First-principles data

Compound; Space group; System; Functional; Remark; Result; experimental value
WVO4; Cmmm; no spin; PBE; -; "density of states within about 0.4 eV of the Fermi level 0.624 states/eV per atom; energy relative to the ferromagnetic start 133.6 meV per V atom"; -
TaNbMo2; P2/m; -; PET-MAD-S 1.6 (machine-learned potential); without LO-TO splitting; top optical phonon 202 cm-1; -
MoSi2-type TaNi2; -; +2.25% (100) biaxial strain, out-of-plane dimension fixed; PW91; -; "density of states within about 0.2 eV of the Fermi level 0.469 states/eV per atom; mean Fermi velocity 3.978 10⁵ m/s"; -
cristobalite-type boron arsenate; -; +0.75% biaxial strain parallel to (110); HSE06@PBE; -; calculated band gap 6.48 eV; -
Cd3PSb; #25; -; PBE; -; volume 28.0 Å³/atom; -
WMo3Se6Te2; #156; under uniaxial strain of +2% in the [1-100] direction; rev-vdW-DF2; doubtful; mean electron mass 0.74 m_e; -
ZrTaC2; #123; -; r2SCAN; -; volume 12.0 Å³/atom; -
titania(B); #12; under uniaxial strain of +3.6% in the [001] direction; Buckingham (force field); -; volume 12.0 Å³/atom; unstrained TiO2 (P42/mnm): volume = 10.41 Å³/atom (diffraction)
Ca3ZrCAs2; #187; -; PBE; -; volume 24.6 Å³/atom; -
BeS3; #113; -; PBEsol; -; "density 2.256 g/cm³; mean distance to the nearest neighbour 2.116 Å; lattice constant a 6.071 Å; lattice constant c 4.201 Å; mean distance from the Be site to its 12 nearest neighbours 3.212 Å"; -
Sr2AsVO6; #123; in the Sr2SbVO6 lattice; PBEsol; -; "density of states within about 0.2 eV of the Fermi level 0.338 states/eV per atom; spin polarisation near the Fermi level 64.30 %; largest spin moment on one atom 0.551 μB"; -
SiSI2; #12; uniaxial strain ∥ [010]: +3%, transverse dimensions constant; PBE; -; density of states within about 0.2 eV of the Fermi level 0.502 states/eV per atom; -